compound & symmetry & system & functional & remark & result & experimental value \\
\hline
Al2 Ga1 N3 & C222, orthorhombic & +1% biaxial strain in the (100) plane & PBEsol & - & volume 10.9 Å³/atom & - \\
Ba1 Mo1 Sb2 & I4/mmm, tetragonal & - & PBEsol & doubtful & density of states within about 0.2 eV of the Fermi level 0.558 states/eV per atom & - \\
ZnSiO3 & Ibam & +1% biaxial strain in the (100) plane & MACE-MPA-0 (machine-learned potential) & - & volume 14.6 Å³/atom & unstrained ZnSiO3 (C2/c): volume 11.05 Å³/atom (diffraction) \\
CoNiGeSi & Pmc21 & - & PBEsol & - & lattice constant a 3.217 Å; lattice constant b 5.821 Å; lattice constant c 5.234 Å; density 7.399 g/cm³; mean distance to the nearest neighbour 2.283 Å; shortest distance from Ni to its first shell of neighbours 2.271 Å & - \\
chalcopyrite BeSiN$_{2}$ & - & - & PBE & - & lattice constant a 4.074 Å; lattice constant c 8.167 Å; density 3.190 g/cm³; mean distance to the nearest neighbour 1.760 Å; shortest distance from Be to its first shell of neighbours 1.776 Å; longest distance from Be to its first shell of neighbours 1.776 Å & BeSiN2 (wurtzite, P63mc): density 3.24 g/cm³ (X-ray density) \\
InBP2 & R3m & - & PET-MAD-S 1.6 (machine-learned potential) & - & elastic constant C44 49.10 GPa; Poisson's ratio (Hill average) 0.264; Vickers hardness (empirical estimate) 7.473 GPa; longitudinal speed of sound in a polycrystal 5.997 km/s; transverse speed of sound in a polycrystal 3.397 km/s; elastic Debye temperature 427.9 K & - \\
MnCo6Pt & P4/mmm & - & PBEsol & - & density of states within about 0.2 eV of the Fermi level 1.594 states/eV per atom; spin polarisation near the Fermi level -16.87 %; largest spin moment on one atom 1.518 μB & - \\
Ru & Fm$\bar{3}$m, cubic & - & PBE & - & density of states within about 0.2 eV of the Fermi level 1.111 states/eV per atom; mean Fermi velocity 6.655 10⁵ m/s; shear modulus (Hill average) 182.9 GPa; Young's modulus (Hill average) 457.9 GPa; elastic constant C11 468.5 GPa; elastic constant C12 226.7 GPa & Ru (P63/mmc): shear modulus 172.6 GPa, Young's modulus 411.88 GPa \\